SrWO4 (I41/amd)
functional: DFT-r2SCAN
ε_elec from r2SCAN: 2.92

Cr1 Li1 O3 V1 (Imm2, orthorhombic)
functional: DFT-r2SCAN
calculated band gap: 0.00 eV

B1 CaO
functional: DFT-HSE06
calculated band gap: 5.31 eV
observed: band gap = 7.0 eV

GdCuGe (P-6m2)
functional: DFT-r2SCAN
ΔEf: -0.69 eV per atom

Pb1 Y1 Zn1 (P63mc, hexagonal)
functional: DFT-r2SCAN
magnetization M: 0.00 μ_B/atom

Ga1 Na5 O4 (P-4m2, tetragonal)
functional: DFT-HSE06
calculated band gap: 3.82 eV

pyrite-type PdAs2
functional: the RPA on formation and cohesion (on PBEsol's orbitals)
remark: from grey As
RPA formation energy: -0.36 eV per atom

CaLaAg (Pnma)
functional: DFT-r2SCAN
magnetization M: 0.00 μ_B/atom

C5 Si3 (P-43m, cubic)
functional: DFT-r2SCAN
magnetization M: 0.00 μ_B/atom

H3 Na1 Si1 (R3m, rhombohedral)
functional: DFT-r2SCAN
density: 1.24 g/cc
energy relative to competing phases: 74 meV atom⁻¹
crystal binding energy relative to isolated atoms: 2.60 eV per atom

Ag15 Gd4 In4 Zn1 (R3m, rhombohedral)
functional: DFT-r2SCAN
density: 9.57 g/cc
energy relative to competing phases: 20 meV atom⁻¹
crystal binding energy relative to isolated atoms: 3.16 eV per atom
density of states at the Fermi level: 0.23 per eV per atom

Tl3TaS4 (I-43m)
functional: DFT-r2SCAN
ΔEf: -0.82 eV per atom

tetragonal CuRh2O4
functional: DFT-r2SCAN
shear modulus: 48 GPa
tensile modulus: 131 GPa

NaCeMo2O8 (I-4)
functional: DFT-r2SCAN
shear modulus: 33 GPa
tensile modulus: 87 GPa

Al1 As2 Li1 Mn1 (P-4m2, tetragonal)
functional: DFT-r2SCAN
ΔEf: -0.53 eV per atom

Fe2 O3 (R3m, rhombohedral)
functional: r²SCAN+U
largest atom-resolved magnetic moment: 4.03 Bohr magnetons
μ_0M_s: 0.00 T
energy advantage of parallel spin alignment over the best alternative arrangement: -201 meV per magnetic atom
observed: Fe2 O3 (α, R-3c): ordered moment = 4.9 μB (for Fe, 4.2 K); Fe2 O3 (γ (spinel), Fd-3m): saturation magnetisation = 0.52 T